First-principles data

monoclinic Ti5HfN4 (No. 12)
functional: r2SCAN meta-GGA
volume: 11.8 Å³/atom

ZnGeSe2 (R3m)
functional: r²SCAN+rVV10
volume: 23.6 Å³/atom

rhombohedral PuIn2RbBr6 (No. 146)
functional: r²SCAN+U
volume: 40.7 Å³/atom

orthorhombic BiAg5Pd6 (No. 71)
functional: r2SCAN meta-GGA
volume: 16.7 Å³/atom

CsH5I2O6F4 (P21/c)
functional: r2SCAN meta-GGA
volume: 13.8 Å³/atom
experiment: volume = 13.66 Å³/atom (296 K, diffraction)

Sr2MgIn3Sn4 (P-4m2)
functional: r2SCAN meta-GGA
volume: 30.3 Å³/atom

rhombohedral Ga3CuPt2 (No. 167)
functional: r2SCAN meta-GGA
volume: 16.5 Å³/atom

orthorhombic Nb2InF11 (No. 72)
functional: r2SCAN meta-GGA
volume: 18.1 Å³/atom

monoclinic URb2Sb2Se6 (No. 12)
functional: r²SCAN+rVV10
volume: 33.0 Å³/atom

monoclinic SbNS2F6 (No. 12)
functional: r²SCAN+rVV10
volume: 16.0 Å³/atom

Nb4RhC2 (Cmcm)
functional: r2SCAN meta-GGA
volume: 14.0 Å³/atom

tetragonal CsYB4H16 (No. 88)
functional: r2SCAN meta-GGA
volume: 12.2 Å³/atom

cubic LaBaLiTeO6 (No. 216)
functional: r2SCAN meta-GGA
volume: 12.8 Å³/atom

BiIn2SnSe4 (P2/m)
functional: r²SCAN+rVV10
volume: 26.7 Å³/atom

Y6CuTe2 (P-62m)
functional: r²SCAN+rVV10
volume: 26.8 Å³/atom

tetragonal Zn4PdZr5 (No. 123)
functional: r2SCAN meta-GGA
volume: 18.4 Å³/atom